1. IGZO [R3m, no. 160], +1% biaxial strain in the (10-10) plane: mBJ mean electron effective mass 0.33 electron masses [experimental value: unstrained InGaZnO4 (R-3m): electron mass = 0.2 m_e (Seebeck coefficient against carrier density)]
2. AuCuO [P2$_1$/m, no. 11], +0.5% biaxial strain in the (100) plane: GGA-PBEsol energy relative to the unstrained cell 0.084 meV/atom, mean in-plane stress, positive in tension 0.187 GPa
3. RbNa$_2$ReO$_4$ [I$\bar{4}$, no. 82]: DD-r2SCANH theoretical band gap 4.64 eV
4. MgAg$_2$SiSSe$_3$ [Cm, no. 8]: DFT-LDA theoretical band gap 0.67 eV
5. CaRhAs [P2$_1$3, no. 198], at 6 GPa: HSE theoretical band gap 0.00 eV
6. Ru4Cu [Immm]: SCAN+rVV10 density of states within about 0.2 eV of the Fermi level 0.981 states/eV per atom
7. MnCr$_4$Al [F$\bar{4}$3m, no. 216]: DFT-LDA net magnetic moment 0.22 μB per atom
8. nickel monoaluminide [P2$_1$3, no. 198]: HSE density of states within about 0.2 eV of the Fermi level 0.243 states/eV per atom
9. PdCo$_3$ [P6$_3$/mmc, no. 194], spins 120° order: r²SCAN (remark: doubtful) energy relative to the parallel start 518.6 meV per Co atom
10. Mg$_5$HgSTe$_5$ [Pmm2, no. 25]: DFT-LDA theoretical smallest direct gap 1.168 eV
11. Hf$_5$Mn$_4$Cu [P4/mmm, no. 123]: DFT-LDA (remark: without LO-TO splitting) highest zone-center phonon frequency 228 cm⁻¹
12. Ba$_5$Sb$_2$OS [P4/mmm, no. 123]: MVS hole mass (harmonic mean over directions) 0.340 m_e